We ran DFT (PBE) on gamma-TiAl in P4/mmm (-1.5% biaxial strain in the (001) plane) and found that its electronic density of states near the Fermi level (within about 0.2 eV) is 0.909 states/eV per atom, its Fermi-surface average of v_F is 3.736 10⁵ m/s, its direction-averaged ω_p is 4.955 eV, its intraband plasma energy for polarisation parallel to the basal plane is 5.152 eV, its c-axis Drude plasma frequency is 4.535 eV and its ⟨ρλ⟩ (orientational average) is 8.518 10⁻¹⁶ Ω m².
We ran DFT (PBEsol) on Ta3Al in No. 194 and found that its electronic density of states near the Fermi level (within about 0.2 eV) is 1.310 states/eV per atom.
We ran LAK on TiSi2 in No. 139 and found that its electronic density of states near the Fermi level (within about 0.2 eV) is 0.635 states/eV per atom, its Fermi-surface average of v_F is 5.260 10⁵ m/s and its relative energy E_rel (reference: Fddd structure) is 206.0 meV/atom.
We ran DFT-LDA on Li in No. 229 and found that its electronic density of states near the Fermi level (within about 0.2 eV) is 0.486 states/eV per atom and its Fermi-surface average of v_F is 8.117 10⁵ m/s.
We ran PW91 on LaIrSi3 in No. 107 (-2% biaxial strain in the (001) plane) and found that its electronic density of states near the Fermi level (within about 0.2 eV) is 0.310 states/eV per atom, its strain energy per atom is 10.08 meV/atom and its average in-plane stress (σ_xx + σ_yy)/2 (tensile > 0) is -4.583 GPa.
We ran PW91 on kotulskite (PdTe) and found that its electronic density of states near the Fermi level (within about 0.2 eV) is 0.501 states/eV per atom and its Fermi-surface average of v_F is 5.860 10⁵ m/s.
We ran r2SCAN meta-GGA on hcp Cd and found that its electronic density of states near the Fermi level (within about 0.2 eV) is 0.205 states/eV per atom and its Fermi-surface average of v_F is 15.01 10⁵ m/s.
When Al2AsP in R-3m is calculated with DFT (PBE), the electronic density of states near the Fermi level (within about 0.2 eV) is 0.326 states/eV per atom and the Fermi-surface average of v_F is 7.137 10⁵ m/s.
We ran DFT (PBEsol) on TaNbCN in No. 156 (on the lattice of TaMoCN) and found that its electronic density of states near the Fermi level (within about 0.2 eV) is 0.472 states/eV per atom, its Fermi-surface average of v_F is 4.406 10⁵ m/s, its direction-averaged ω_p is 5.320 eV, its intraband plasma energy for polarisation parallel to the basal plane is 5.843 eV, its c-axis Drude plasma frequency is 4.077 eV and its ⟨ρλ⟩ (orientational average) is 8.938 10⁻¹⁶ Ω m².
When NiCoSi2 in No. 123 (on the lattice of RuCoSi2) is calculated with DFT (PBEsol), the electronic density of states near the Fermi level (within about 0.2 eV) is 0.647 states/eV per atom and the Fermi-surface average of v_F is 3.692 10⁵ m/s.
We ran PBE+SOC on Au in No. 225 (at 1.5 GPa) and found that its electronic density of states near the Fermi level (within about 0.2 eV) is 0.293 states/eV per atom and its Fermi-surface average of v_F is 13.06 10⁵ m/s.
When α-Ti in P63/mmc (at 10 GPa) is calculated with SCAN, the electronic density of states near the Fermi level (within about 0.2 eV) is 0.857 states/eV per atom and the Fermi-surface average of v_F is 3.135 10⁵ m/s.
We ran DFT (PBE) on B2 ScAg and found that its electronic density of states near the Fermi level (within about 0.2 eV) is 0.839 states/eV per atom, its Fermi-surface average of v_F is 4.438 10⁵ m/s, its direction-averaged ω_p is 4.992 eV and its ⟨ρλ⟩ (orientational average) is 10.26 10⁻¹⁶ Ω m².
We ran MS2 on TaN in P-62m and found that its electronic density of states near the Fermi level (within about 0.2 eV) is 0.091 states/eV per atom.
We ran DFT-LDA on NiAg2Al in No. 216 and found that its electronic density of states near the Fermi level (within about 0.2 eV) is 0.401 states/eV per atom and its Fermi-surface average of v_F is 8.721 10⁵ m/s.
When AlWCN in No. 156 is calculated with DFT (PBE), the electronic density of states near the Fermi level (within about 0.2 eV) is 0.247 states/eV per atom and the Fermi-surface average of v_F is 3.939 10⁵ m/s.
In the lab, Ir (Fm-3m) shows a product of resistivity and mean free path of 3.8 10⁻¹⁶ Ω m² (film, 295 K, by Fuchs' model, Fuchs-Sondheimer fit of resistivity against thickness). When fcc Ir (+6.75% shear strain between [001] and [110]) is calculated with DFT (PBE), the electronic density of states near the Fermi level (within about 0.2 eV) is 0.992 states/eV per atom, the Fermi-surface average of v_F is 7.312 10⁵ m/s, the direction-averaged ω_p is 10.38 eV, the ⟨ρλ⟩ (orientational average) is 3.723 10⁻¹⁶ Ω m², the strain energy per atom is 54.04 meV/atom and the shear stress τ is 17.48 GPa.
When CaGaN in No. 129 is calculated with r²SCAN+D3(BJ), the electronic density of states near the Fermi level (within about 0.2 eV) is 0.138 states/eV per atom.
When NiAl2 in No. 164 is calculated with DFT (PBEsol), the electronic density of states near the Fermi level (within about 0.2 eV) is 0.406 states/eV per atom and the Fermi-surface average of v_F is 5.972 10⁵ m/s.
We ran r2SCAN meta-GGA on VPd2 in No. 71 (on the lattice of TaPd2) and found that its electronic density of states near the Fermi level (within about 0.2 eV) is 0.933 states/eV per atom and its Fermi-surface average of v_F is 3.536 10⁵ m/s.
When YIr2 in Fd-3m (on the lattice of YAl2) is calculated with DFT (PBE), the electronic density of states near the Fermi level (within about 0.2 eV) is 0.700 states/eV per atom.
We ran DFT (PBEsol) on AgAu3 in P-3m1 and found that its electronic density of states near the Fermi level (within about 0.2 eV) is 0.283 states/eV per atom, its Fermi-surface average of v_F is 12.59 10⁵ m/s, its direction-averaged ω_p is 8.423 eV, its intraband plasma energy for polarisation parallel to the basal plane is 8.795 eV, its c-axis Drude plasma frequency is 7.625 eV and its ⟨ρλ⟩ (orientational average) is 8.915 10⁻¹⁶ Ω m².
We ran DFT (PBE) on In3STe2 in No. 164 and found that its electronic density of states near the Fermi level (within about 0.2 eV) is 0.454 states/eV per atom.
When CdO in No. 225 (at 6 GPa) is calculated with WC (remark: doubtful), the electronic density of states near the Fermi level (within about 0.2 eV) is 0.040 states/eV per atom.